When SrSmCoO4 in I4mm is calculated with r²SCAN+U, the density is 7.04 g/cm³ and the energy above competing phases is 0 meV/atom.
We ran r2SCAN meta-GGA on Er3Ni6Si2 in Im-3m and found that its volume is 14.7 Å³/atom.
We ran r2SCAN meta-GGA on La2Ga3Sn3 in Pmmm and found that its density is 7.03 g/cm³, its energy above competing phases is 88 meV/atom, its cohesive energy is 3.81 eV/atom and its states at Fermi level is 0.46 per eV per atom.
When the CaPbTe2 (10-14) surface in R-3m (against: Si) is calculated with band alignment in G0W0 (on r²SCAN's bands), the ionisation energy by G0W0 is 5.22 eV, the electron affinity by G0W0 is 2.86 eV, the barrier for electrons from silicon by G0W0 at the most stable face is 1.76 eV, the barrier for holes from silicon by G0W0 at the most stable face is -0.72 eV and the limiting barrier from silicon by G0W0 is -0.72 eV.
We ran HSE06 hybrid DFT on BaBe(PO4)F in Cc and found that its computed band gap is 8.24 eV.
When cubic BZO is calculated with DD-r²SCANH with spin-orbit coupling, the computed band gap is 5.57 eV. In experiments on it, the band gap is 4.8 eV (cubic perovskite, powder, UV-visible spectroscopy).
When the Mg2Rh3Sn (1 3 1) surface in Cmmm is calculated with r2SCAN meta-GGA, the work function is 4.37 eV.
We ran r²SCAN+rVV10 on AgAsSe in Pnma (remark: with most of the surface rearranged) and found that its elongation of the equilibrium shape is 1.11, its flatness of the equilibrium shape is 1.03, its share of the equilibrium shape on its main form of face is 21 %, its mean surface energy of the equilibrium shape is 0.431 J/m², its formation energy of a 5 nm particle is 0.029 eV per atom and its sphericity of the equilibrium shape is 0.93.
We ran r2SCAN meta-GGA on a (1 1 1) slab of LiSCN (lithium rhodanide) in Pnma and found that its surface energy is 0.12 J/m2.
We ran r2SCAN meta-GGA on a neutral N vacancy in beta-V2N in P-31m and found that its change of the net moment by a vacancy is 0.00 μB.
When Ag2SnSe2S in Cmc21 is calculated with r2SCAN meta-GGA, the bulk modulus is 47 GPa.
We ran HSE06 hybrid DFT on InAlSe3 in P61 and found that its computed band gap is 2.63 eV.
When PrBi (praseodymium bismuthide) in Fm-3m is calculated with r²SCAN+rVV10, the formation energy is -1.22 eV/atom. In the lab, it shows a formation enthalpy of -47.8 kcal/mol (NaCl type).
We ran r²SCAN+rVV10 on the (100) surface of MgHg3S4 in P-43m and found that its ionization energy is 6.06 eV.
We ran RPBE on the VFe3Al2 (0001) surface in P-3m1 (slab: large) and found that its adsorption energy of O by RPBE is -0.767 eV.
We ran r2SCAN meta-GGA on δ-niobium mononitride and found that its density is 8.27 g/cm³, its cohesive energy is 6.72 eV/atom and its states at Fermi level is 0.427 per eV per atom. Measurements on it find a density of 8.43 g/cm³ (B1 (NaCl)) and a cohesive energy of 7.405 eV per atom (NaCl type).
We ran r²SCAN+rVV10 on Ba9In3O2 in P-3m1 and found that its shear modulus is 9 GPa and its Young's modulus is 24 GPa.
We ran BEEF-vdW, on RPBE's structures on the (100) surface of Cu7Al in Fm-3m (slab: large) and found that its adsorption energy of S by BEEF-vdW is -1.72 eV.
We ran r2SCAN meta-GGA on the (10-1) surface of BiScSe3 in P21/m and found that its surface energy is 0.26 J/m2.
When the Ti6ON2 (2-1-12) surface in P-31m is calculated with r²SCAN+rVV10, the work function is 3.21 eV.
When the AgMg2AlTe4 (1 0 2) surface in I-42m is calculated with r²SCAN+rVV10, the ionization energy is 5.64 eV.
When Ca3Zn2Sn3 in Cmcm is calculated with r2SCAN meta-GGA, the shear modulus is 31 GPa and the Young's modulus is 77 GPa.
When the Ta5Si3N (10-12) surface in P63/mcm is calculated with DFT (PBEsol), the surface energy is 2.52 J/m2.
When Y5Nb2O12 in P-1 is calculated with r2SCAN meta-GGA, the volume is 13.4 Å³/atom.
When stannite-type CuZn2InS4 is calculated with the study of doping limits (r²SCAN+rVV10, against HSE06's band edges), the n-type doping limit below the conduction-band bottom is 0.55 eV and the p-type doping limit above the valence-band top is 0.40 eV.
We ran DD-r²SCANH with spin-orbit coupling on KAgZrS3 in P21/m and found that its excess of the least direct gap over the band gap by DD-r2SCANH is 0.10 eV.
We ran r²SCAN+rVV10 on He_i in TlTb5Te4 in I4/m (remark: 4f moments left out) and found that its binding energy of one added He atom is -1.60 eV, its volume that one added He atom takes up is 9.6 Å³ and its change of the cell's net moment with one He atom added is 0.00 μB.
We ran r²SCAN+U on Ca2GeO4 (calcium orthogermanate) in Pnma and found that its formation energy is -2.89 eV/atom.
We ran G₀W₀@r²SCAN on cubic BaTiO3 in Pm-3m and found that its computed band gap by G0W0 is 3.34 eV. Measurements on it find a band gap of 3.41 eV (thermal gap from high-temperature equilibrium conductivity (above 600 C), conductivity minimum vs PO2).
We ran r2SCAN meta-GGA on Y7Zr8NbN16 in P-1 and found that its density is 6.70 g/cm³, its energy above competing phases is 22 meV/atom, its cohesive energy is 6.83 eV/atom and its states at Fermi level is 0.23 per eV per atom.
When ordered HgTe0.75Se0.25 in P-43m is calculated with r²SCAN+rVV10, the formation energy is -0.17 eV/atom.
We ran DD-r²SCANH with spin-orbit coupling on beta-germanium(IV) nitride in P63/m and found that its excess of the least direct gap over the band gap by DD-r2SCANH is 0.00 eV.